Simulation summary

Task: estimate the SevenNet-0 (machine-learned potential) result for Ir4GeSi3 in Pmc21, #26.
Answer: cell volume per atom 14.9 Å³ per atom

Q: What does DFT-LDA give for triclinic cupric tungstate (remark: doubtful)?
A: The cell volume per atom is 10.3 Å³ per atom.
Measurements on CuWO4 (P-1) find a volume of 11.10 Å³/atom (diffraction).

Task: estimate the MACE-MPA-0 (machine-learned potential) result for AlInAs2 in P3m1.
Answer: cell volume per atom 24.6 Å³ per atom

Q: What does revTPSS give for hafnium germanate in P-421m, #113 (biaxially strained by -1.2% in the (001) plane)?
A: The cell volume per atom is 10.9 Å³ per atom.
When unstrained HfGeO4 (I41/a) is measured, the volume is 10.34 Å³/atom (diffraction).

Task: estimate the DFT (PBEsol) result for Cd2BaS3 in Cmmm, #65 (pressurized to 2 GPa).
Answer: cell volume per atom 25.6 Å³ per atom

Q: What does DFT-LDA give for ZrTi3V2N6 in Pmm2?
A: The cell volume per atom is 9.3 Å³ per atom.

Task: estimate the DFT-LDA result for OsHfSi in P-62m, #189.
Answer: cell volume per atom 15.2 Å³ per atom

Q: What does PET-OMat-S (machine-learned potential) give for TiCsBr3 in P63/mmc, #194?
A: The cell volume per atom is 33.4 Å³ per atom.
As measured, TiCsBr3 (P63/mmc) has a volume of 32.27 Å³/atom (diffraction).

Task: estimate the r2SCAN meta-GGA result for yttrium monoaluminate in R32, #155 (ε_[1-100] = -1.2%, uniaxial).
Answer: cell volume per atom 11.3 Å³ per atom
In experiments on unstrained YAlO3 (P63/mmc), the volume is 12.34 Å³/atom (diffraction).

Q: What does DFT (PBE) give for ZnCdPb6Se8 in P2/m, #10 (biaxially strained by +1.5% in the (001) plane)?
A: The cell volume per atom is 28.5 Å³ per atom.

Task: estimate the PBEsol+D3 result for CsKClI in P4/mmm, #123 (pressurized to 0.5 GPa).
Answer: cell volume per atom 42.9 Å³ per atom

Q: What does r²SCAN+D3(BJ) give for moschelite (HgI) in I4/mmm (at 2 GPa)?
A: The cell volume per atom is 32.7 Å³ per atom.
Experimentally, HgI (I4/mmm) at ambient pressure has a volume of 35.39 Å³/atom (diffraction).

Q: What does DFT (PBEsol) give for VMoNb2O8 in Pm, #6 (ε_[100] = +2%, uniaxial)?
A: The cell volume per atom is 11.0 Å³ per atom.

Q: What does DFT (PBEsol) give for Pb2CGe in Pmn21, #31?
A: The cell volume per atom is 24.3 Å³ per atom.

Q: What does DFT (PBEsol) give for Ge7SeTe6 in R3, #146 (biaxially strained by -1.2% in the (0001) plane)?
A: The cell volume per atom is 25.2 Å³ per atom.

Q: What does DFT (PBEsol) give for BaSrHf2Au4Bi4 in R3m?
A: The cell volume per atom is 28.1 Å³ per atom.